DFT results

Calculations on Co2VSi [Fm-3m] with DFT-r2SCAN yield a lowest formation energy of an AB + BA antisite defect pair of 0.84 eV.

With r2SCAN+rVV10, we obtain for CoP3 [No. 204] an atomic volume of 14 Å3/atom. When it is measured, the volume is 14.33 Å³/atom (diffraction).

Calculations on TaNbMo [No. 42] with DFT-r2SCAN yield a bulk modulus B of 210 GPa. When TaNbMo (bcc, Im-3m) is measured, the bulk modulus is 174 GPa (polycrystal, as laser-clad deposit, some gas porosity).

Calculations on CuMnO2 [No. 12] with r2SCAN+U+rVV10 yield a computed energy band gap of 1.1 eV.